DFT results

- scheelite-type AgTcO4, uniaxially strained by +1% along [001]: DFT-r2SCAN volume 13.5 Å³ per atom; vs expt.: unstrained AgTcO4 (I41/a): volume = 13.84 Å³/atom (100 K, diffraction)
- RuFe2Ni (P4/mmm), +2% uniaxial strain along [001]: RPBE density of states within about 0.2 eV of the Fermi level 1.406 states/eV per atom, mean Fermi velocity 2.062 10⁵ m/s, spin polarisation near the Fermi level -15.90 %, largest spin moment on one atom 2.389 μB
- Co1 Fe1 (Cmme): PET-OMat-S (machine-learned potential) formation energy 0.01 eV per atom
- Mo1 S4 V1 (P-6m2), 1 GPa: vdW-DF-cx density of states within about 0.2 eV of the Fermi level 0.337 states/eV per atom, spin polarisation near the Fermi level -35.42 %, largest spin moment on one atom 0.735 μB
- Ga1 O7 Sc1 Si2 (C2): DFT-PBE (remark: without LO-TO splitting) highest zone-center phonon 1096 cm⁻¹
- ScGe2SbSe5 (P3m1), -0.75% biaxial strain in the (0001) plane: DFT (LDA) hole mass (harmonic mean over directions) 0.663 m_e
- S1 Se3 Ti1 W1 (P3m1): r²SCAN+D3(BJ) volume 20.5 Å³ per atom
- CsCl-type RuAl, uniaxially strained by +1.2% along [001]: LDA+SOC density of states within about 0.2 eV of the Fermi level 0.798 states/eV per atom, mean Fermi velocity 5.422 10⁵ m/s
- Li2TiTeO6 (R3), on the lattice of Li2ZrTeO6: DFT (LDA) electron effective mass 0.95 electron masses
- Al1 Ga2 Lu1 O6 (Cm), +3% (001) biaxial strain: DFT-PBE energy relative to the unstrained cell 17.43 meV/atom, mean in-plane stress, positive in tension 7.687 GPa
- AuAlSe2 (P3m1): DFT-PBEsol density 6.421 g/cm³, mean distance to the nearest neighbour 2.437 Å, lattice constant a 4.127 Å, mean distance from the Al site to its 4 nearest neighbours 2.507 Å
- Cu2 Se1 Te1 (P-6m2), -3% (0001) biaxial strain, out-of-plane dimension fixed: DFT-PBE mean distance to the nearest neighbour 2.596 Å, shortest distance from Te to its first shell of neighbours 2.668 Å, longest distance from Te to its first shell of neighbours 2.668 Å
- Ni1 O3 Zn2 (P-3m1): DFT-HSE06 magnetic moment 0.00 μB per atom
- Ga1 In1 N2 (P3m1), -0.75% (0001) biaxial strain: GFN1-xTB (tight binding) volume 14.8 Å³ per atom
- Mo1 S2 Se2 Ta1 (P3m1): PBE+D3(BJ) density 7.165 g/cm³, mean distance to the nearest neighbour 2.489 Å, lattice constant a 3.287 Å, lattice constant c 24.71 Å, mean distance from the Ta site to its 6 nearest neighbours 2.543 Å
- Ga1 Lu1 O3 (Cm): DFT-PBEsol formation energy -2.58 eV per atom
- ScNbO4 (P-4m2), at 12 GPa: mBJ computed smallest direct gap 3.194 eV; vs expt.: ScNbO4 (monoclinic wolframite-type, P2/c) at ambient pressure: band gap = 4.8 eV (powder, UV-vis diffuse reflectance)
- Ga2 In2 S1 Se3 (P3m1): PET-OMat-S+D3(BJ) (machine-learned potential) lowest optical phonon at the zone centre (negative if imaginary) 19.42 cm⁻¹
- Co5Pd3 (P-6m2): MEAM (force field) lowest optical phonon at the zone centre (negative if imaginary) 43.51 cm⁻¹
- O4 Sc1 Ta1 (Cmc21): DFT-PBE volume 12.9 Å³ per atom
- C3 Ge3 Pb1 Si5 (P3m1): rev-vdW-DF2 density 5.220 g/cm³, mean distance to the nearest neighbour 2.210 Å, lattice constant a 3.166 Å, lattice constant c 22.04 Å, mean distance from the Pb site to its 10 nearest neighbours 3.249 Å
- Bi4 Ge1 Te7 (P-3m1): DFT-r2SCAN hole mass (harmonic mean over directions) 0.084 m_e
- C1 Ge2 Si4 (Cm): GFN1-xTB (tight binding) density of states within about 0.4 eV of the Fermi level 0.102 states/eV per atom
- As3 Ga4 Sb1 (Cm), +1% (001) biaxial strain: PET-OMat-S (machine-learned potential) volume 25.7 Å³ per atom